Simulation summary

PBE0 predicts that TiZr2Pb3O9 (space group P3m1) has a calculated bandgap energy of 4.83 eV.
HSE06@PBE predicts that a (10-10) film of ZnS (about 13 Å thick, with Te for the outermost S) has a calculated bandgap energy of 1.54 eV.
HSE06 hybrid DFT predicts that SnMg2SiO6 (space group R3) has a calculated bandgap energy of 5.34 eV.
DFT (PBE) predicts that B1 cesium iodide(001) (11.4 Å thick film) has a calculated bandgap energy of 3.97 eV. Measurements on CsI (Pm-3m) find a band gap of 6.0 eV (approximate, undoped).
r2SCAN+rVV10 predicts that Pb2SeTe (space group R-3m) has a calculated bandgap energy of 0.74 eV. When PbSe0.5Te0.5 (alloy, Fm-3m) is measured, the band gap is 0.3 eV (300 K, optical gap).
RPBE gives a (100) film of PtZnAl4 (about 9 Å thick, with Tl for the outermost Al) a calculated bandgap energy of 0.00 eV.
DFT-LDA gives MoNi6Si6(10-11) (space group P6/mmm) (11.0 Å thick film) a calculated bandgap energy of 0.00 eV.
HSE06+D3(BJ)-ATM predicts that In6P3SbAs2(10-10) (space group P31m) (19.2 Å thick film) has a calculated bandgap energy of 1.20 eV.